Calculated properties

At the r2SCAN level, TlBO3 (R-3c) shows a density ρ of 7.561 g/cm3, an average nearest-neighbor distance of 1.555 Å, a lattice parameter along the a axis of 4.981 Å, a lattice parameter c of 16.14 Å and a mean Tl–neighbor distance (6 nearest neighbors) of 2.261 Å.
According to PBEsol, InRuCo2C (Cmmm) has a density ρ of 9.793 g/cm3, an average nearest-neighbor distance of 2.090 Å and a mean In–neighbor distance (12 nearest neighbors) of 2.748 Å.
At the HSE06 level, BiSbSi3S9 (P63) shows a density ρ of 3.067 g/cm3, an average nearest-neighbor distance of 2.174 Å, a lattice parameter along the a axis of 8.473 Å, a lattice parameter c of 12.25 Å, a mean Bi–neighbor distance (3 nearest neighbors) of 2.579 Å and a mean Sb–neighbor distance (3 nearest neighbors) of 2.469 Å.
At the r2SCAN level, AlIn3N4 (Amm2) shows a density ρ of 5.997 g/cm3, an average nearest-neighbor distance of 2.018 Å, a lattice parameter along the a axis of 3.419 Å, a b lattice parameter of 8.508 Å, a lattice parameter c of 8.139 Å and a mean Al–neighbor distance (4 nearest neighbors) of 1.940 Å.
At the r2SCAN level, RhNiSi3Ge (Pm) shows a density ρ of 6.072 g/cm3, an average nearest-neighbor distance of 2.374 Å, a lattice parameter along the a axis of 6.795 Å, a b lattice parameter of 3.943 Å, a lattice parameter c of 6.874 Å and a lattice angle β of the conventional cell of 109.0 deg.
At the r2SCAN level, Hf2Ti4SiGeO16 (Immm) shows a density ρ of 5.999 g/cm3, an average nearest-neighbor distance of 1.906 Å, a lattice parameter along the a axis of 6.425 Å, a b lattice parameter of 6.513 Å, a lattice parameter c of 11.97 Å and a mean Ge–neighbor distance (6 nearest neighbors) of 1.903 Å.
At the PBEsol level, Ca3EuBi2Sb4 (Cm) shows a density ρ of 6.608 g/cm3, an average nearest-neighbor distance of 3.181 Å, a lattice parameter along the a axis of 9.850 Å, a b lattice parameter of 7.678 Å, a lattice parameter c of 8.724 Å and a lattice angle β of the conventional cell of 116.3 deg.
At the r2SCAN level, NiPt3Ag5 (Imm2) shows a density ρ of 13.79 g/cm3, an average nearest-neighbor distance of 2.709 Å, a lattice parameter along the a axis of 3.928 Å, a b lattice parameter of 8.498 Å, a lattice parameter c of 8.539 Å and a mean Ni–neighbor distance (12 nearest neighbors) of 2.782 Å.
According to HSE06, Zr3Pd4As4 (I-42m) has a density ρ of 7.521 g/cm3, an average nearest-neighbor distance of 2.603 Å, a lattice parameter along the a axis of 6.080 Å, a lattice parameter c of 11.94 Å and a mean Pd–neighbor distance (7 nearest neighbors) of 2.618 Å.
According to r2SCAN, Mg4NbSbAs6 (Cm) has a density ρ of 3.903 g/cm3, an average nearest-neighbor distance of 2.537 Å, a lattice parameter along the a axis of 7.394 Å, a b lattice parameter of 12.60 Å, a lattice parameter c of 6.952 Å and a lattice angle β of the conventional cell of 90.89 deg.
According to HSE06, Be8S7O (Imm2) has a density ρ of 2.351 g/cm3, an average nearest-neighbor distance of 1.950 Å, a lattice parameter along the a axis of 6.710 Å, a b lattice parameter of 8.253 Å, a lattice parameter c of 7.974 Å and a mean O–neighbor distance (4 nearest neighbors) of 1.772 Å.
At the r2SCAN level, TaVN (Cm) shows a density ρ of 11.39 g/cm3, an average nearest-neighbor distance of 2.032 Å, a lattice parameter along the a axis of 5.109 Å, a b lattice parameter of 8.844 Å, a lattice parameter c of 4.762 Å and a lattice angle β of the conventional cell of 90.50 deg.
According to HSE06, Ag2ZnSiS2Te2 (Fmm2) has a density ρ of 5.131 g/cm3, an average nearest-neighbor distance of 2.386 Å, a lattice parameter along the a axis of 7.871 Å, a b lattice parameter of 8.365 Å, a lattice parameter c of 12.36 Å and a mean Ag–neighbor distance (4 nearest neighbors) of 2.676 Å.
At the r2SCAN level, Ti3FeRu5Si3 (Imm2) shows a density ρ of 8.435 g/cm3, an average nearest-neighbor distance of 2.536 Å, a lattice parameter along the a axis of 4.183 Å, a b lattice parameter of 12.55 Å, a lattice parameter c of 5.919 Å and a mean Fe–neighbor distance (8 nearest neighbors) of 2.534 Å.
At the r2SCAN level, chalcopyrite copper indium sulfide shows a density ρ of 4.745 g/cm3, an average nearest-neighbor distance of 2.356 Å, a lattice parameter along the a axis of 5.522 Å, a lattice parameter c of 11.13 Å and a mean S–neighbor distance (4 nearest neighbors) of 2.401 Å. Experiment gives it a density of 4.75 g/cm³ (chalcopyrite) and a = 5.51, c = 11.06 Å (experimental value quoted from Hahn et al.).
At the PBEsol level, Ga2Al2Sb3P (Pm) shows a density ρ of 4.612 g/cm3, an average nearest-neighbor distance of 2.511 Å, a lattice parameter along the a axis of 7.309 Å, a b lattice parameter of 4.222 Å, a lattice parameter c of 13.98 Å and a lattice angle β of the conventional cell of 100.1 deg.
According to HSE06, Rb2Hg4ScAlTe8 (P222) has a density ρ of 5.369 g/cm3, an average nearest-neighbor distance of 2.821 Å, a lattice parameter along the a axis of 7.248 Å, a b lattice parameter of 9.083 Å, a lattice parameter c of 9.707 Å and a mean Sc–neighbor distance (4 nearest neighbors) of 2.801 Å.
At the r2SCAN level, Zr4SiGe7 (Cm) shows a density ρ of 6.907 g/cm3, an average nearest-neighbor distance of 2.667 Å, a lattice parameter along the a axis of 7.590 Å, a b lattice parameter of 7.509 Å, a lattice parameter c of 7.838 Å and a lattice angle β of the conventional cell of 104.0 deg.
According to r2SCAN, CSi4 (Imm2) has a density ρ of 2.655 g/cm3, an average nearest-neighbor distance of 2.051 Å, a lattice parameter along the a axis of 3.500 Å, a b lattice parameter of 17.63 Å, a lattice parameter c of 5.043 Å and a mean C–neighbor distance (4 nearest neighbors) of 1.972 Å.
At the r2SCAN level, Ni3RhAg2Cu6 (I4mm) shows a density ρ of 9.767 g/cm3, an average nearest-neighbor distance of 2.517 Å, a lattice parameter along the a axis of 3.760 Å, a lattice parameter c of 21.07 Å, a mean Rh–neighbor distance (12 nearest neighbors) of 2.580 Å and a mean Ni–neighbor distance (12 nearest neighbors) of 2.542 Å.
At the r2SCAN level, Ta5Ru7 (P-3m1) shows a density ρ of 14.19 g/cm3, an average nearest-neighbor distance of 2.634 Å, a lattice parameter along the a axis of 5.189 Å, a lattice parameter c of 8.092 Å and a mean Ta–neighbor distance (6 nearest neighbors) of 2.878 Å.
At the r2SCAN level, Fr4Na3AgS4 (C2/m) shows a density ρ of 4.542 g/cm3, an average nearest-neighbor distance of 2.839 Å, a lattice parameter along the a axis of 16.38 Å, a b lattice parameter of 7.161 Å, a lattice parameter c of 8.622 Å and a lattice angle β of the conventional cell of 120.1 deg.
According to r2SCAN, Ta3V3Si2 (R32) has a density ρ of 10.58 g/cm3, an average nearest-neighbor distance of 2.521 Å, a lattice parameter along the a axis of 6.935 Å, a lattice parameter c of 8.498 Å, a mean V–neighbor distance (14 nearest neighbors) of 2.848 Å and a mean Ta–neighbor distance (14 nearest neighbors) of 2.852 Å.
At the r2SCAN level, Ta2Ti3Pt3 (Cmmm) shows a density ρ of 14.04 g/cm3, an average nearest-neighbor distance of 2.766 Å, a lattice parameter along the a axis of 7.870 Å, a b lattice parameter of 8.192 Å, a lattice parameter c of 4.003 Å and a mean Ta–neighbor distance (12 nearest neighbors) of 2.838 Å.